Simulation summary

rhombohedral ZnGeAs<sub>2</sub> (R3m, #160)
functional: DFT-HSE06
volume per atom: 23 Å³/atom
measured: ZnGeAs2 (I-42d): volume 22.40 Å³/atom (diffraction)

cubic Rb<sub>2</sub>CdF<sub>6</sub> (Fm-3m, #225)
functional: DFT-r2SCAN
volume per atom: 18 Å³/atom

rhombohedral ordered In<sub>0.75</sub>Al<sub>0.25</sub>As (R3m, #160)
functional: MS-PBEl
volume per atom: 27 Å³/atom

rhombohedral Ag<sub>2</sub>TlBiCl<sub>6</sub> (R3, #146)
functional: AM05
volume per atom: 28 Å³/atom

beta-WB (Cmcm, #63), under uniaxial strain of +1.2% in the [010] direction
functional: HISS
volume per atom: 10 Å³/atom
measured: unstrained WB (I41/amd): volume 10.27 Å³/atom (diffraction)

Hf2ZnN (R-3m), +1.2% biaxial strain in the (0001) plane
functional: DFT-HSE06
volume per atom: 16 Å³/atom

tetragonal Ti<sub>2</sub>ZrVGe<sub>2</sub> (P-4m2, #115), -1.5% equibiaxial strain in (001)
functional: PET-OMat-S (machine-learned potential)
volume per atom: 17 Å³/atom

HgTlCl (P4/nmm)
functional: HSE12
volume per atom: 32 Å³/atom

rhombohedral Pb<sub>3</sub>SnS<sub>3</sub>Se (R3m, #160)
functional: HISS
volume per atom: 27 Å³/atom

Ca2HgNSb (P4/mmm)
functional: optB86b-vdW
volume per atom: 22 Å³/atom

rhombohedral Bi<sub>2</sub>S<sub>2</sub>Se (R3m, #160)
functional: r²SCAN+D3(BJ)
volume per atom: 27 Å³/atom

rhombohedral Ti<sub>4</sub>CN<sub>3</sub> (R-3m, #166)
functional: vdW-DF3-opt2
volume per atom: 10 Å³/atom

orthorhombic ordered Ba<sub>2</sub>Si<sub>0.5</sub>Ge<sub>0.5</sub>O<sub>4</sub> (Pmn2<sub>1</sub>, #31), at p = 16 GPa
functional: PBE0-1/3
volume per atom: 14 Å³/atom

rhombohedral ordered Mg<sub>0.25</sub>Hg<sub>0.5</sub>Zn<sub>0.25</sub>S (R3m, #160)
functional: r²SCAN+D3(BJ)-ATM
volume per atom: 23 Å³/atom

monoclinic Ba<sub>3</sub>NF<sub>3</sub> (P2<sub>1</sub>/m, #11)
functional: PET-MAD-S 1.6 (machine-learned potential)
volume per atom: 23 Å³/atom

B2 PdCu (Pm-3m, #221)
functional: DFT-PBEsol
volume per atom: 13 Å³/atom
measured: volume 13.34 Å³/atom (diffraction)

orthorhombic ordered Cs<sub>0.5</sub>Rb<sub>0.5</sub>S (Imm2, #44)
functional: DFT-HSE06
volume per atom: 41 Å³/atom

hexagonal Cu<sub>3</sub>Zn (P-6m2, #187)
functional: DFT-HSE06
volume per atom: 13 Å³/atom

tetragonal LaInSc<sub>2</sub>Te<sub>2</sub> (P4mm, #99)
functional: DFT-r2SCAN
volume per atom: 28 Å³/atom

AgGaSe2O8 (C2/m), -1% biaxial strain in the (001) plane
functional: DFT-PBEsol
volume per atom: 13 Å³/atom

cubic PdAu<sub>3</sub>N (Pm-3m, #221)
functional: DFT-r2SCAN
volume per atom: 16 Å³/atom

orthorhombic Mg<sub>2</sub>CdSe<sub>2</sub>Te (Cmc2<sub>1</sub>, #36), under uniaxial strain of -3% in the [100] direction
functional: PET-OMat-S (machine-learned potential)
volume per atom: 30 Å³/atom

orthorhombic Sr<sub>2</sub>Pd<sub>2</sub>FeRuGe<sub>4</sub> (C222, #21)
functional: optB86b-vdW
volume per atom: 19 Å³/atom

trigonal LiGaTe<sub>2</sub> (P3m1, #156)
functional: r²SCAN+rVV10
volume per atom: 25 Å³/atom